First-principles data

compound	symmetry	theory	remark	result	measured
Ni4SrBaSi2	P-6m2	r2SCAN meta-GGA	-	per-atom electron population of the occupied Ba(5p) states 6.0; barycentre of the filled part of the Ba 5p band referenced to the Fermi energy -13.92 eV; per-atom electron population of the occupied Ni(3d) states 9.0; barycentre of the filled part of the Ni 3d band referenced to the Fermi energy -1.95 eV; per-atom electron population of the occupied Si(3p) states 3.5; barycentre of the filled part of the Si 3p band referenced to the Fermi energy -3.39 eV	-
N2H8SnF6	P-3m1	r2SCAN+rVV10	elastically unstable	elastic tensor component C11 38.6 GPa; elastic tensor component C12 36.7 GPa; elastic tensor component C13 22.3 GPa; elastic tensor component C33 61.9 GPa; elastic tensor component C44 14.6 GPa; elastic tensor component C14 9.3 GPa	-
Ni2Mg3Y2	Cmmm	r2SCAN meta-GGA	-	absorption cross section per unit volume of a small sphere in water from 400 to 700 nm 19 μm²/μm³; absorption cross section per unit volume of a small sphere in water from 700 to 1350 nm 4.1 μm²/μm³	-
NaLiMnCl4	Imma	r2SCAN+U	-	E(VB) − E(VB−1) in the spin channel of the valence-band maximum 0.00 eV	-
NpLiBr4	Imma	r2SCAN+rVV10	-	me* (DOS) 31 mₑ; effective density of states at the conduction band edge at 300 K 4.3e+21 cm^-3; spacing of the two lowest conduction bands in the spin channel of the CBM 0.00 eV; valence-band hole effective mass 22 mₑ; density-of-states mass md* for holes 16 mₑ; VB effective density of states at 300 K 1.6e+21 cm^-3	-
Bi2AuF12	P-1	r2SCAN+rVV10	-	elastic tensor component C24 2.0 GPa; elastic tensor component C25 -1.7 GPa; elastic tensor component C26 -4.5 GPa; elastic tensor component C34 1.3 GPa; elastic tensor component C35 -2.4 GPa; elastic tensor component C36 -3.6 GPa	-
Be26CeLa	F432	r2SCAN meta-GGA	-	Be–Be nearest-neighbor distance 2.16 Å; minimum cerium–beryllium bond distance d_min 3.04 Å; minimum lanthanum–beryllium bond distance d_min 3.07 Å	-
Fe4MnSi3	Amm2	r2SCAN meta-GGA	-	magnetic polarization J 1.32 T; spin polarization ratio at the Fermi level -54 %	Fe4MnSi3 (alloy, P63/mcm): saturation moment per atom = 0.9523 μB (20 K, vibrating-sample magnetometry)